Simulation summary

crystal, space group, method, result, lab value
Dy₃CoGaSe₇, P6₃, r2SCAN, Ga–Se nearest-neighbor distance 2.38 Å; Co–Se nearest-neighbor distance 2.58 Å; Dy–Se nearest-neighbor distance 2.87 Å, -
BaCu₂(AsO₄)₂, P1̄, r2SCAN, cell volume per atom 14.8 Å^3/atom, BaCu2(AsO4)2 (P21/c): volume = 13.88 Å³/atom (diffraction)
YPdAl₁₁, C2/m, r2SCAN, R(450 nm) 76 %; R(550 nm) 76 %; R(633 nm) 78 %; R(650 nm) 78 %, -
Ba₈AgBi₅, I4̄, HSE06, theoretical bandgap energy 1.12 eV, -
nissonite (Cu₂Mg₂(PO₄)₂(OH)₂·5H₂O), -, r2SCAN+U+rVV10, avg. Bader vol. (Cu) 10.0 Å^3; avg. Bader vol. (Mg) 4.6 Å^3; avg. Bader vol. (H) 1.7 Å^3; avg. Bader vol. (P) 2.8 Å^3; avg. Bader vol. (O) 15.4 Å^3, -
Ca₂NiCu, P2₁/m, r2SCAN, R(450 nm) 53 %; R(550 nm) 56 %; R(633 nm) 54 %; R(650 nm) 55 %, -
URhSn, P6̄2m, r2SCAN, theoretical band gap with SOC 0.00 eV, -
NbAuIn₂, P4/mmm, r2SCAN, E_form -0.14 eV per atom, -
La₂Zn₄InAl₃, P4̄m2, r2SCAN, La 5d projected DOS at the Fermi level (states/eV per La atom) 0.61; La 4f projected DOS at the Fermi level (states/eV per La atom) 0.072; Zn 3d projected DOS at the Fermi level (states/eV per Zn atom) 0.010; In 5s projected DOS at the Fermi level (states/eV per In atom) 0.027; In 5p projected DOS at the Fermi level (states/eV per In atom) 0.23; Al 3p projected DOS at the Fermi level (states/eV per Al atom) 0.27, -
Tl₃CoBr₆, Cmc2₁, r2SCAN+U+rVV10, Co–Br nearest-neighbor distance 2.40 Å; Tl–Br nearest-neighbor distance 2.98 Å, -
Sr₂Pt₃Al₉, Cmcm, r2SCAN, ε_1 at 633 nm 20; imaginary dielectric function ε_2(633 nm) 24, -
K₂MoF₅, C2/c, r2SCAN+U, highest spin moment in any atom-centred sphere 1.73 μ_B; average spin splitting in the highest 1 eV of occupied states 0.003 eV; mean spin splitting ⟨ΔE_s⟩ of the empty bands (lowest 1 eV) 0.008 eV; ΔE (lowest non-altermagnetic order minus lowest altermagnetic order) 0.0 meV per magnetic atom, -